DFT results

## Co<sub>7</sub>RuTa<sub>4</sub> (P2/m, #10), -1.2% biaxial strain parallel to (001)
GAM results
total magnetic moment per atom: 0.58 Bohr magnetons per atom

## Sr2NiAuAl4 (Amm2)
PBEsol+DMFT results
largest local d moment surviving at long times in the paramagnet: 0.017 μB
maximum equal-time d-shell moment: 0.938 μB
QP mass enhancement: 1.029

## Ti6CuTe2 (P-62m)
SG4 results
computed band gap: 0.00 eV

## GaAgSc (P-62m, #189)
PET-OMat-S (machine-learned potential) results
single-crystal elastic constant C44: 53.13 GPa
Poisson's ratio (Voigt–Reuss–Hill average): 0.293
aggregate compressional wave velocity V<sub>P</sub>: 4.542 km s⁻¹
polycrystalline transverse sound velocity: 2.456 km s⁻¹
Debye temperature derived from elastic moduli: 307.3 K

## K2TlBr3 (Immm)
r2SCAN results
remark: doubtful
harmonic average of the effective mass of holes over crystal directions: 0.946 mₑ

## U<sub>4</sub>B<sub>3</sub>C<sub>5</sub> (Pmm2, #25), uniaxially strained by +2.4% along [100]
HSE06 results
computed band gap: 0.00 eV

## CdI2-type silicon disulfide, at 8 gigapascals
rev-vdW-DF2 results
effective mass of electrons: 0.31 mₑ

## Y<sub>4</sub>Ge<sub>3</sub> (I-43d, #220), at 1.5 gigapascals
PET-OMat-S (machine-learned potential) results
atomic volume: 24.3 Å3/atom

## strontium chloride (Pnnm, #58), constrained to the CaCl<sub>2</sub> lattice
PBE0 results
computed smallest valence-to-conduction band gap at the same k-point: 7.784 eV
observed: unstrained SrCl2 (Fm-3m): band gap = 7.5 eV (Cl K and L2)

## Sr<sub>2</sub>CdPBi (Cmc2<sub>1</sub>, #36)
MACE-MPA-0+D3(BJ) (machine-learned potential) results
atomic volume: 29.5 Å3/atom

## Mg2AgAlTe4 (I-42m), -0.5% biaxial strain in the (100) plane
PBEsol results
effective mass of electrons: 0.14 mₑ

## ruthenium sesquioxide (Cmcm, #63)
r2SCAN results
computed band gap: 0.00 eV

## Pt2Pd3Si4 (P3m1), at 5 GPa
r2SCAN+D3(BJ)-ATM+SOC results
atomic volume: 15.4 Å3/atom

## UAsTe (P4/nmm, #129)
HSE06 results
remark: doubtful: the cells may be in different spin or electronic states, so their differences needn't come from the stated change
total magnetic moment per atom: 0.91 Bohr magnetons per atom
observed: UAsTe (I4/mmm): saturation moment per atom = 0.43 μB (magnetization)

## Ni<sub>2</sub>NpGe<sub>2</sub> (P4/mmm, #123), uniaxially strained by +1% along [001]
PBEsol results
remark: doubtful: the reference from which the result counts may be unsound
strain energy: -1.776 meV/atom

## Au3GaTe4 (I-42m)
PBEsol results
heat of formation: -0.07 eV atom⁻¹